Calculated properties

[BEEF-vdW] hexagonal MnPtGa [P6₃/mmc]: spin moment at the Mn site = 3.81 μB
[rVV10] half-Heusler MnNiSb: spin moment at the Mn site = 3.60 μB, spin moment at the Ni site = 0.30 μB; vs experiment: ordered moment = 3.79 μB (for Mn, at 15 K, by polarised neutron scattering), ordered moment = 0.19 μB (for Ni, 15 K, polarized neutron scattering)
[r2SCAN with its own U and V] YMO [P6₃cm], on the r2SCAN+U structure: spin moment at the Mn site = 3.40 μB; vs experiment: ordered moment = 2.9 μB (hexagonal, for Mn, 30 K, neutron powder diffraction)
[DFT-PBEsol] rutile manganese difluoride: spin moment at the Mn site = 4.10 μB; vs experiment: ordered moment = 5 μB (rutile, for Mn)
[MS2] MnPS3 [C2/m]: spin moment at the Mn site = 4.32 μB; vs experiment: ordered moment = 4.43 μB (monoclinic layered, antiferromagnetic, for Mn, neutron powder diffraction)
[SCAN] Mn3Si [Fm-3m]: spin moment at the Mn site = 2.97 μB; vs experiment: ordered moment = 0.19 μB (D0_3, for Mn, 4.2 K, B/D sites)
[LAK] L12 Mn₃Ir [Pm3̄m]: spin moment at the Mn site = 3.97 μB; vs experiment: ordered moment = 2.6 μB (L12 (AuCu3 type), for Mn)
[rVV10] α-manganese molybdate: spin moment at the Mn site = 3.89 μB
[revTPSS] ZnMn2O4 [I41/amd]: spin moment at the Mn site = 3.13 μB
[r2SCAN+rVV10] tetragonal spinel trimanganese tetraoxide: spin moment at the Mn site = 3.89 μB; vs experiment: ordered moment = 4.34 μB (hausmannite, for Mn, 4.7 K, tetrahedral A site)
[DFT-PBE] Cu2MnIn [Fm-3m]: spin moment at the Mn site = 3.64 μB
[MS2] FeB-type MnB [Pnma]: spin moment at the Mn site = 1.89 μB